DFT results

Formula & Symmetry & System & Method & Result & experiment \\
\hline
CdTe (cadmium telluride) & Pm-3n, No. 223 & - & r²SCAN+rVV10 & shear modulus G 7 GPa; elastic modulus 19.7 GPa & CdTe (F-43m): shear modulus 14 GPa (polycrystal, 298 K); CdTe (cubic, F-43m): Young's modulus 36.52 GPa \\
RbAu3Se2 & P-3m1, No. 164 & - & r²SCAN+rVV10 & formation energy per atom -0.44 eV/atom & - \\
MnTe2 (manganese ditelluride) & I41/amd, No. 141 & - & r²SCAN & volume 28.2 Å^3/atom & MnTe2 (Pa-3): volume 27.89 Å³/atom (diffraction) \\
MnCrO4 & Cmmm & - & PBE & K0 223 GPa & - \\
Cs4TlSbCl12 & P4/mmm, No. 123 & - & r²SCAN+rVV10 & D_calc 3.89 g cm⁻³; energy above the lowest-energy combination of other phases -21 meV atom⁻¹; atomisation energy per atom 3.01 eV/atom & - \\
Na7Mn2Cl9F2 & C2/m, No. 12 & - & r²SCAN+U & site magnetic moment (max.) 4.20 μB; volume magnetization μ0M 0.00 T; energy of the lowest non-ferromagnetic order relative to the ferromagnetic state -22 meV per magnetic atom & - \\
Ca2CrReO6 & P21/c, No. 14 & - & r²SCAN & D_calc 6.15 g cm⁻³; energy above the lowest-energy combination of other phases -23 meV atom⁻¹; atomisation energy per atom 5.82 eV/atom; DOS(EF) 0.15 per eV per atom & - \\
orthorhombic calcium metatantalate & - & - & r²SCAN & volume 12.4 Å^3/atom & volume 12.41 Å³/atom (diffraction) \\
RbAgPo & Pnma, No. 62 & - & r²SCAN+rVV10 & formation energy per atom -0.58 eV/atom & - \\
CsTaO3 (cesium tantalate) & R3m, No. 160 & - & r²SCAN & volume 14.8 Å^3/atom & - \\
LiMoO3 & P-1, No. 2 & - & r²SCAN & magnetic moment 0.00 μ_B/atom & - \\
RbLaS2 & P-3m1 & - & r²SCAN & magnetic moment 0.00 μ_B/atom & - \\
Ba2TeSe3 & C2, No. 5 & - & r²SCAN+rVV10 & D_calc 5.38 g cm⁻³; atomisation energy per atom 4.08 eV/atom & - \\
LiCo2P2 & I4/mmm, No. 139 & - & r²SCAN & D_calc 5.06 g cm⁻³; energy above the lowest-energy combination of other phases -11 meV atom⁻¹; atomisation energy per atom 4.18 eV/atom; DOS(EF) 0.43 per eV per atom & - \\
Sr2ZnTeO6 & P21/c & - & r²SCAN & Debye average elastic wave velocity (vm) 3.28 km s⁻¹; longitudinal sound velocity along the fastest direction 6.48 km s⁻¹; minimum sound velocity over all directions 2.11 km s⁻¹; acoustic impedance Z (polycrystal) 35.9 MRayl; Cahill–Watson–Pohl κL,min at T = 300 K 1.04 W/(m K) & - \\
Ca2Ni3Ru3B4 & P6/mmm, No. 191 & - & r²SCAN & formation energy per atom -0.31 eV/atom & - \\
RhVO4 (rhodium vanadate) & P-421m, No. 113 & - & r²SCAN & D_calc 5.99 g cm⁻³; energy above the lowest-energy combination of other phases -25 meV atom⁻¹; atomisation energy per atom 5.42 eV/atom & - \\
Li2MnCl5 & C2/m, No. 12 & - & r²SCAN+U+rVV10 & magnetic moment 0.00 μ_B/atom & - \\
monoclinic arsenic triselenide & - & - & diffusion Monte Carlo on cohesion (with LDA's fixed nodes, against r²SCAN) & DMC correction to the cohesive energy 0.01 eV/atom & - \\
HfRhGe & P-62m, No. 189 & - & PET-MAD, harmonic (on a structure that the potential relaxed and DFT didn't) & MLIP-predicted lowest ω_opt(Γ) (< 0 if imaginary) -18 1/cm; MLIP highest zone-center phonon frequency without the non-analytical correction 249 1/cm; MLIP-predicted frequency of the softest cell-doubling mode (negative for an unstable mode) 22 1/cm; wavenumber of the largest imaginary mode from a machine-learned force field (written as negative, 0 if absent) -18 1/cm; MLIP maximum phonon frequency 254 1/cm & - \\
MnTlAs & P4/nmm & - & r²SCAN+rVV10 & D_calc 7.83 g cm⁻³; energy above the lowest-energy combination of other phases 14 meV atom⁻¹; atomisation energy per atom 3.25 eV/atom; DOS(EF) 0.13 per eV per atom & - \\
Ba2SrSeO6 & Fm-3m, No. 225 & - & HSE06 & formation energy per atom -2.14 eV/atom & - \\
Tl2CrBr4 & P4/mmm, No. 123 & - & r²SCAN & ferromagnetic stabilization energy at fixed geometry -20.9 meV per magnetic atom; shift in FM stabilisation energy relative to antiparallel order for each 1% of volume expansion 0.73 meV per magnetic atom; ratio of magnetic moment magnitudes, parallel to antiparallel spin order 1.00; (V_↑↑ − V_↑↓)/V_↑↓ 0.32 %; proportion of the energy gain from antiparallel spin ordering removed by expanding the cell volume by 1% 3.5 %; energy of the ferromagnetic state relative to the antiferromagnetic state at the same geometry 21 meV per magnetic atom & - \\
Sr5Fe6O18 & Immm, No. 71 & - & r²SCAN & site magnetic moment (max.) 3.03 μB; volume magnetization μ0M 0.80 T; spin polarization ratio at the Fermi energy (absolute value) 8 %; energy of the lowest non-ferromagnetic order relative to the ferromagnetic state 58 meV per magnetic atom & - \\
Fe5GeTe2 & Cm, No. 8 & - & r²SCAN+rVV10 & magnetic moment 0.00 μ_B/atom & - \\
GdNi3Sn2 & P6/mmm, No. 191 & - & PBE & K0 101 GPa & - \\
(H3O)Li2(HF)2(HF2)F2 & P21/c, No. 14 & - & r²SCAN+rVV10 & formation energy per atom -2.00 eV/atom & - \\
β-V2O5 & P21/m & element: Li & r²SCAN+rVV10 & mean potential for lithium intercalation 3.28 V; Li insertion capacity 142 mAh/g & - \\
PtBi4 & P4/nbm, No. 125 & - & r²SCAN+rVV10 & volume 28.0 Å^3/atom & - \\
MnFeF5 & C2, No. 5 & - & r²SCAN+U & computed smallest direct gap 1.64 eV & - \\
Cs3Fe2O4 & Immm, No. 71 & - & r²SCAN+rVV10 & D_calc 4.49 g cm⁻³; atomisation energy per atom 4.11 eV/atom & - \\
BaCuTeF & P4/nmm, No. 129 & - & HSE06 & formation energy per atom -2.14 eV/atom & - \\